Ga2SiO5 (#58) / r2SCAN, at 300 K with vibrations / volume at 300 K with vibrations by r2SCAN: 11.78 Å³ per atom
CuZn3GaS5 (#1) / r²SCAN / lattice thermal conductivity in its best direction at 300 K by the Boltzmann equation in r2SCAN: 16.74 W/(m K)
HfZr12Al3 (#123) / the bands' velocities (r2SCAN, with PBEsol's spin-orbit correction) / plasma energy in r2SCAN: 2.75 eV
Cd(NH2)I (Pnma) / HSE06 / computed band gap: 3.56 eV
(10-14) V3MoO6 surface (#155) / r2SCAN+rVV10 / work function: 3.92 eV
delafossite CuFeO2 (R-3m) / Boltzmann equation in the hybrid HSE06 (remark: without scattering by spins) / ratio of the best direction's lattice thermal conductivity to the worst's at 300 K by the Boltzmann equation in HSE06: 2.03 / lattice thermal conductivity in its worst direction at 300 K by the Boltzmann equation in HSE06: 17.87 W/(m K) / mean lattice thermal conductivity at 300 K by the Boltzmann equation in HSE06: 24.00 W/(m K); vs experiment: thermal conductivity 6 W/(m K) (304 K)
Ti5Mo3 (C2/m), wavelength: 633, thickness: 10 / r2SCAN+rVV10 / least plasma energy over polarisations: 3.25 eV / ratio of the second-greatest to the greatest of the three principal plasma energies: 0.96 / reflectance at 633 nm: 58 % / plasmonic quality −ε1/ε2 at 633 nm: 0.22 / lightness L*: 78 / redness a*: 2
changchengite (BiIrS) / HSE06 / computed least direct gap: 1.76 eV / computed band gap with spin-orbit coupling: 1.21 eV
3R-MoS2 (R3m) / r2SCAN+rVV10 / net magnetic moment: 0.00 μB/atom
Hf4N (Cmce) / r²SCAN / width of the hyperbolic range of photon energy: 0.00 eV / chroma C*: 1 / lightness L*: 77 / redness a*: 0.00 / yellowness b*: 1 / least plasma energy over polarisations: 1.80 eV
ThNiSn (#216) / HSE06 with spin-orbit coupling / band gap by HSE06 with spin-orbit coupling: 0.20 eV / inversion energy by HSE06 (negative if inverted): 0.27 eV
Ba2CuScO4 (P4/mmm) / PBEsol, with the gap widened to HSE06's / electronic permittivity with the gap widened to HSE06's: 4.2 / static permittivity with the gap widened to HSE06's: 22.3
CdBeS2 (I-42d) / DD-RSH-CAM with spin-orbit coupling / computed band gap: 4.06 eV
half-Heusler MnCoSb (F-43m), (210) surface / r²SCAN / work function: 4.42 eV
TiFe6Al6 (#71) / r²SCAN / net magnetic moment: 0.92 μB/atom
(011) CsMoO2F3 surface (#74) / r²SCAN / surface energy: 0.12 J/m2
Cu2CdSiTe2S2 (C2) / perturbation theory (r2SCAN) / electronic permittivity, as AMSET was given it: 8.7
Ho2O2Se (#164) / HSE06 (remark: 4f moments left out) / net magnetic moment: 0.00 μB/atom
CaLa2Cu6 (P6/mmm), (10-11) surface / r²SCAN / surface energy: 1.06 J/m2
CeAu4Zn2 (#139) / r²SCAN (remark: the magnetic order is undecided) / net magnetic moment: 0.00 μB/atom
Y4CdIn3 (#123) / r2SCAN with the coupling to phonons / Sommerfeld coefficient γ in r2SCAN, with any correction for spin-orbit coupling: 12.17 mJ/(mol K²)
Y6N5 (#12) / Meep, on r2SCAN / contrast of the mask's dense lines: 100 % / mask's difference in best focus between two pitches: 11.6 nm
Zn2GeS4 (I-42m) / Boltzmann equation in r2SCAN / share of the lattice thermal conductivity that is tunnelling between modes at 300 K by the Boltzmann equation in r2SCAN: 0.65 % / ratio of the best direction's lattice thermal conductivity to the worst's at 300 K by the Boltzmann equation in r2SCAN: 1.62 / lattice thermal conductivity in r2SCAN at 300 K in the worst direction: 10.4 W/(m K) / mean width of the phonons, as a share of their frequency, at 300 K by the Boltzmann equation in r2SCAN: 1.36 % / mean lattice thermal conductivity at 300 K by the Boltzmann equation in r2SCAN: 12.52 W/(m K)
SrZnB2O5 (#5) / strained cells' stresses (r2SCAN) / longitudinal modulus, as AMSET was given it: 110 GPa